Computed values

We ran SevenNet-l3i5 (machine-learned potential) on In2AuPtGe2 (space group No. 166) (uniaxial strain ε = +1.6% along [11-20]) and found that its volume is 22.2 Å³/atom.
When AlN (-0.75% isotropic strain within the (0001) plane) is calculated with LAK, the volume is 10.4 Å³/atom. Experiment gives unstrained AlN (P63mc) a volume of 10.43 Å³/atom (diffraction).
When Ti2TaZrSi4 (space group No. 47) is calculated with DFT-r2SCAN, the volume is 15.7 Å³/atom.
When Si3CGe2 (space group No. 44) is calculated with DFT-PBE, the volume is 17.4 Å³/atom.
We ran PBE+D3 on GeSSe (space group No. 156) (uniaxial strain ε = -0.5% along [1-100]) and found that its volume is 21.6 Å³/atom.
When ordered Sn0.25Ge0.5Si0.25O2 (space group No. 47) is calculated with rigid-ion Morse (force field), the volume is 9.7 Å³/atom.
When LiGe2N3 (space group No. 36) is calculated with DFT-PBEsol, the volume is 11.1 Å³/atom.
When cubic CdF2 (at a pressure of 4.5 GPa) is calculated with DFT (LDA), the volume is 12.0 Å³/atom. Experimentally, CdF2 (Fm-3m) at ambient pressure has a volume of 13.03 Å³/atom (diffraction).